According to r2SCAN meta-GGA, a periodically ordered alloy containing 1 Sb_As per 4 As lattice sites in gallium arsenide (F-43m, no. 216) (P-43m Ga4As3Sb cell, zero net charge, [111] tensile loading, transverse and shear stresses relaxed) has a lateral strain ε_lat parallel to [1-10] at 15% axial extension of -1.4 %, a lateral strain ε_lat parallel to [1-10] at 16.2% axial extension of -1.4 % and a lateral strain ε_lat parallel to [1-10] at 17.5% axial extension of -1.3 %. At the CCSD(T)//ωB97X-D3(BJ) level, the gas-phase dissociative electron attachment e⁻ + Au(NH3) → Au⁻ + NH3 (remark: not checked against measurements) shows a thermodynamic threshold energy at 0 K of -1.76 eV. At the RPBE//r2SCAN+rVV10 level, the ligand transfer F* + HCl → Cl* + HF, which hands Cl to a top Mg atom (originally bonded to 5 F) on MgF2(110) surface (periodic surface cell, 1.58 nm² in area) (remark: not checked against measurements) shows an E_ads before reaction (negative = bound) of -0.32 eV. At the optB88-vdW//rev-vdW-DF2 level, the reaction CH3CC* → CH2CC* + H* on Ni/Si-terminated NiSi(111) (remark: the same calculation in rev-vdW-DF2 missed its lab check) shows an activation barrier relative to the adsorbed reactant of 0.73 eV. According to r2SCAN meta-GGA, a Ga atom (bonded to 4 O; 2.22 Å from the defect) at interstitial H (charge -1; as H on metal; nearest metals Zn at 1.6 Å, Ga at 2.2 Å, Zn at 2.7 Å, Ga at 2.9 Å and In at 3.0 Å) in amorphous In-Ga-Zn oxide (In:Ga:Zn = 1:3:2) (remark: not checked against measurements; a learned potential made the glass; usually not the lowest form at this charge; without the cell's charged background, about 0.2 eV higher per unit of positive charge; with the core hole its sign may differ) has a ΔEB(Ga 1s, initial state) with respect to the pristine-film Ga average of 0.16 eV and a defect-induced initial-state shift in the Ga 1s binding energy of the same atom of 0.06 eV. At the harmonic transition-state theory on rev-vdW-DF2 level, the splitting of an adsorbed N2 molecule into 2 N adatoms on Ru(0001) (remark: this method missed its lab check on barriers) shows a log10 kf(200 °C) in s⁻¹ of -2.2, a log10 kf(300 °C) in s⁻¹ of 0.3, a log10 kf(400 °C) in s⁻¹ of 2.0, a log10 of the reverse rate coefficient in s⁻¹ per surface site at 300 °C, for unit coverages of the reacting species of -13.3 and a log10 of the reactive sticking coefficient at 300 °C of -9.0. According to HSE06//r2SCAN+rVV10, the pristine monoclinic ZrO2(-111) slab after swapping 1.5 O atoms per nm² for 2 Br atoms each (periodic surface cell, 1.33 nm² in area) has a change in the vacuum level from the unmodified surface, with potentials aligned deep in the slab of 0.77 eV. According to HSE06 on r2SCAN geometries, an O atom (bonded to 3 In and 1 Ga; 2.78 Å from the defect) at an O vacancy holding one H (charge +1; as H on metal; the missing O was bonded to 3 In and 1 Zn; nearest metals In at 1.9 Å, In at 2.2 Å, In at 2.3 Å, Ga at 3.5 Å and Zn at 3.5 Å) in amorphous oxide with a metal composition of In:Ga:Zn = 2:1:1 (remark: such values missed their lab check; a learned potential made the glass; includes a lasting rearrangement of the glass) has a ¹⁷O quadrupole coupling C_Q (eQV_zz/h) of 2.59 MHz. At the r2SCAN+rVV10 level, the reaction Be (adatom) + Ga (top layer) → Be (top layer) + Ga (adatom) (an adatom's exchange into the top layer) on GaAs(110) clean surface (slab model with a 1.35 nm² lateral cell) shows a ZPE correction to Ea of -0.01 eV and a zero-point vibrational energy (ZPVE) correction to the reaction energy of 0.00 eV. At the r2SCAN meta-GGA level, ytterbium-doped zinc blende GaN, 33.3 at.% on the cation sublattice (stress-free, Ga32Yb16N48 SQS supercell, one configuration) (remark: the same calculation in HSE06 missed its lab check; 4f levels left out) shows a calculated electronic band gap (counting any defect levels) of 2.32 eV. At the r2SCAN+rVV10 level, the reaction O-H* + Hf(NMe2)4 → O-Hf(NMe2)3* + HNMe2 (Hf(NMe2)4 = tetrakis(dimethylamido)hafnium) at a full inhibitor layer of butanoic acid (bound by nPrCOOH + OH* → C4H7O2* + H2O; 3.4 per nm²) on amorphous SiO2 with 4.1 OH/nm² (1.45 nm² of surface per supercell) (remark: an unconfirmed saddle; one patch of a glass that a learned potential made; the slab has a lower form) shows a d(H–N) of the reacting pair at the TS of 1.62 Å, a d(Hf–O) of the reacting pair at the TS of 3.97 Å, a d(O–H) of the reacting pair at the TS of 1.07 Å and a d(Hf–N) of the reacting pair at the TS of 2.23 Å. At the r2SCAN meta-GGA level, a Si dangling bond (backed by three Si, a centre of the Pb family) near the interface of Si(001)/Si2N2O interface (0.8 Å into the Si from interface 1, total charge 0, reaction: Si-H + H′2 → Si-H′ + HH′) (remark: one path at one site in one model; only H's modes are counted; the same calculation in HSE06 missed its lab check) shows a forward-barrier shift from zero-point motion with hydrogen of -0.057 eV, a zero-point energy contribution to the forward reaction barrier for deuterium of -0.041 eV, a zero-point energy correction to the reverse barrier for hydrogen of -0.055 eV, a ΔZPE‡_rev (D) of -0.039 eV, a zero-point energy of the products minus that of the reactants, with hydrogen of -0.002 eV and a ZPE(final state) − ZPE(initial state), D isotope of -0.002 eV. According to HSE06 hybrid DFT, W on Ga's site in wurtzite GaN (P63mc) (charge +3) (remark: from a small supercell, whose images affect the defect strongly) has a W–N distance to the 4 nearest N neighbors of 1.87 Å and a k_stretch(W–N) for the 4 nearest N atoms of 23.9 eV/Å². According to r2SCAN meta-GGA, an O atom (bonded to 1 In and 2 Ga; 3.45 Å from the defect) at an O vacancy (charge +2; the missing O was bonded to 2 In and 1 Ga; nearest metals In at 2.3 Å, In at 2.5 Å, Ga at 3.0 Å, In at 3.2 Å and Ga at 3.4 Å) in a-InGaZnO4 (remark: not checked against measurements; a learned potential made the glass; without the cell's charged background, about 0.2 eV higher per unit of positive charge; with the core hole its sign may differ) has a ΔEB(O 1s, initial state) with respect to the pristine-film O average of 0.87 eV and a defect-induced initial-state shift in the O 1s binding energy of the same atom of 0.45 eV. According to HSE06 ΔSCF on r2SCAN+rVV10 geometries, a surface O atom (bonded to 2 H and Zn; donating an H bond to Cl, donating an H bond to O; 0.7 Å above the adsorbate-free surface's top heavy atom) beside reacted SiCl4 (split into Cl3Si (on O) and Cl (on Zn)) on (0001) face of wurtzite-structure ZnO after hydroxylation, carrying 5.6 OH bridges per nm² (areal coverage of 0.92 per square nanometer) (remark: its lab check passed, but had no case like this; the slab has an unscreened polarization field; the slab's own field lowers the top's lines by roughly 0.2 eV against the substrate's; other products may be lower) has an EB(O 1s) (adsorbate-free surface E_vac = 0, calibrated to one experimental line) of 536.36 eV and a ΔEB(O 1s) relative to the substrate line of 3.24 eV. According to r2SCAN with a full core hole, an O atom (neighbours In at 2.09 Å (which has 5 O), In at 2.15 Å (5 O), In at 2.31 Å (5 O), In at 2.51 Å (5 O); 2.47 Å from the defect) at an O vacancy (charge +2; the missing O was bonded to 4 In; nearest metals In at 2.2 Å, In at 2.5 Å, In at 2.6 Å, In at 2.6 Å and In at 3.7 Å) in amorphous In-Ga-Zn oxide (In:Ga:Zn = 10:1:1) (1 eV broadening, energy scale calibrated to ZnO's measured peak) (remark: such values missed their lab check; a learned potential made the glass) has a photon energy at which the O K-edge absorption cross section first reaches 0.25 Mb of 531.24 eV, a normalized first moment of the O K-edge XAS spectrum over 528–548 eV of 538.07 eV, a 1st peak energy in O K-XANES (of 4 peaks) of 533.1 eV, a position of the 2nd of 4 oxygen K-edge absorption peaks of 535.6 eV, an energy position of peak 3 of 4 in the O K-edge absorption spectrum of 537.3 eV and an O K-edge XANES peak energy (peak 4 of 4) of 545.5 eV. At the ωB97M-V/SMD//B3LYP-D4 level, Ge–Ge bond rupture on H₂O attack in aqueous medium (germanium represented by the cluster Ge(GeH3)2F–GeH3) (extra explicit H2O: 3, medium: pure water, mechanism: direct with no adduct) (remark: this method missed its lab check; a lower path may exist; ωB97M-V's barriers for Ge and SiGe are far above those from measured etch rates) shows a gas-phase electronic component of the free-energy barrier at 25 °C of 137.4 kJ/mol, an implicit-solvent correction to the activation free energy at 25 °C of -24.5 kJ/mol, a ZPE correction to the activation free energy at 25 °C of -5.0 kJ/mol, a thermal enthalpy term ΔH‡_therm of the Gibbs energy of activation at 25 °C of 0.7 kJ/mol and an entropic barrier −TΔS‡ at 25 °C of 42.8 kJ/mol. At the HSE06 hybrid DFT level, a Ge dangling bond (backed by two Ge and one O) with added OH near the interface of HfO2 on Ge(001) (interface 2 (lower Ge(001) face in contact with HfO2), 0.3 Å into the Ge) (remark: one site in one model; the passivant also bonds to other atoms) shows a total spin magnetisation in charge state 0 of 0.00 Bohr magnetons. According to r2SCAN+rVV10, rock salt AlN with Ca on 8.33% of the cation sites and Ge on 8.33% of the cation sites (stress-free, one quasi-random Al40Ca4Ge4N48 cell) (remark: not checked against measurements) has a lattice constant a of 4.124 Å. At the CCSD(T)//ωB97X-D3(BJ) level, gaseous CuI (name: copper monoiodide) (remark: not checked against measurements; includes a large, rough spin-orbit shift) shows an adiabatic ionization energy of 8.79 eV. According to r2SCAN meta-GGA, A15 GaNb3 (Pm-3n, no. 223) (remark: the lattice has imaginary phonons at 295 K in one or more functionals) has an a of 5.162 Å. When it is measured, a = 5.163 Å. At the r2SCAN+rVV10 level, HBr/Si(100)-p(2×2), clean surface with buckled dimers (coverage 0.85 per nm², reacted: split into Br (on Si) and H (on Si), 1 Br-H bond opened) shows a shortest bond length between an Br atom of the adsorbate and an Si atom of the surface of 2.25 Å and a shortest bond length between an H atom of the adsorbate and an Si atom of the surface of 1.49 Å. According to HSE06 hybrid DFT, Cr_Pt in free-standing monolayer 1T-PtSe2 (remark: the spin is unsure; may be a broken-symmetry spin state; such sites, shapes and spins missed their lab check) has a net magnetic moment from spin at q = 0 of 2 Bohr magnetons. At the LAK level, orthorhombic PdY (Cmcm, no. 63) (r²SCAN geometry, a < c < b setting) shows a specific Sharvin conductance, (001) plane of 0.742 ×10¹⁵ S/m², a specific Sharvin conductance, (100) plane of 0.577 ×10¹⁵ S/m², a specific Sharvin conductance, (010) plane of 0.397 ×10¹⁵ S/m², a specific Sharvin conductance, (110) plane of 0.577 ×10¹⁵ S/m², a specific Sharvin conductance, (101) plane of 0.690 ×10¹⁵ S/m² and a specific Sharvin conductance, (011) plane of 0.697 ×10¹⁵ S/m².